First-principles data

r²SCAN+rVV10 gives W3Si4 (space group I4/mmm) a formation energy per atom of -0.3 eV atom⁻¹. r2SCAN gives Zr3NbO (space group Pm-3m) a formation energy per atom of -1.1 eV atom⁻¹. Experimentally, Pt2Si (I4/mmm) has a formation enthalpy of -190 kJ/mol (298.15 K, calorimetry). LDA gives alpha-Pt2Si a formation energy per atom of -0.8 eV atom⁻¹. r2SCAN gives ZrB6 (space group Pm-3m) a formation energy per atom of -0.1 eV atom⁻¹.